Computed values

In experiments on BaTiO3 (P4mm), the band gap is 3.2 eV. We ran QSGW on orthorhombic perovskite BaTiO3 and found that its calculated band gap is 4.63 eV.

When Ti5SSe9 in P3m1 is calculated with optB88-vdW, the calculated band gap is 0.00 eV.

When ordered Sn0.5Ge0.25Si0.25O2 in I-4, no. 82 is calculated with DFT (PBEsol), the calculated band gap is 1.59 eV.

We ran SCAN+rVV10 on cesium copper hafnium selenide (Cs2Cu2HfSe4) in P2, no. 3 (C222 configuration, 100% heteroatomic pairs) and found that its calculated band gap is 2.10 eV.

We ran evGW0@r2SCAN on Bi6O8Se in R-3, no. 148 and found that its calculated band gap is 2.80 eV.

When LiUO3 in R-3c is calculated with r2SCANh, the calculated band gap is 2.63 eV.

We ran rev-vdW-DF2 on Hf2TaS2Se4 in P3m1, no. 156 (uniaxial strain ∥ [0001]: +0.8%) and found that its calculated band gap is 0.00 eV.

When vanadium selenide (V2Se5) in Pmmn, no. 59 is calculated with mBEEF, the calculated band gap is 0.42 eV.

When MnCl2 in P4/nbm is calculated with DFT (LDA), the calculated band gap is 1.87 eV.

When C8H10ClNO in P-1 is calculated with r2SCAN+D3(BJ), the calculated band gap is 3.06 eV.

We ran hybrid DFT (HSE06) on CdClI in C2/m, no. 12 and found that its calculated band gap is 3.40 eV.

In the lab, Li (phase not stated) shows a band gap of 0 eV (a metal, no gap). When hcp Li in P63/mmc is calculated with hybrid DFT (HSE06), the calculated band gap is 0.00 eV.

We ran r2SCAN+D3(BJ) on C20H17N3O3 in P1 and found that its calculated band gap is 3.14 eV.

We ran GW (G₀W₀@r2SCAN) on ordered Ga0.5Al0.5P0.5As0.5 in Pmm2, no. 25 (-3% biaxial strain parallel to (001), zero out-of-plane strain) and found that its calculated band gap is 1.74 eV.

We ran PBEsol+DMFT on yttrium nickel germanide (YNi2Ge2) in I4/mmm, no. 139 and found that its calculated band gap is 0.00 eV.

When HfGeO4 in I41/a (+6.75% shear strain between [110] and [001]) is calculated with DFT (PBEsol), the calculated band gap is 4.03 eV.

We ran hybrid DFT (HSE06) on BaSrCa2Sb2O in I4mm, no. 107 and found that its calculated band gap is 1.26 eV.

In the lab, WB2 (P63/mmc) shows a band gap of 0 eV (metallic, no gap). When WB2 in R-3m is calculated with DFT (LDA), the calculated band gap is 0.00 eV.

We ran mTASK on K4BeAsP in R3m, no. 160 and found that its calculated band gap is 3.98 eV.

When ordered AgCl0.5I0.25Br0.25 in Ama2, no. 40 is calculated with hybrid DFT (HSE06), the calculated band gap is 2.29 eV.

We ran mBJ on calcium palladium sulfide (Ca4PdS6) in R-3c, no. 167 and found that its calculated band gap is 1.07 eV.

When intermetallic Co7SnAl4 in P-3m1, no. 164 is calculated with HSEsol, the calculated band gap is 0.00 eV.

When cobalt copper phosphide (CoCuP) in F-43m, no. 216 is calculated with LDA+SOC, the calculated band gap is 0.00 eV.

We ran DFT (LDA) on ordered MgTe0.2Se0.8 in Immm, no. 71 and found that its calculated band gap is 0.79 eV.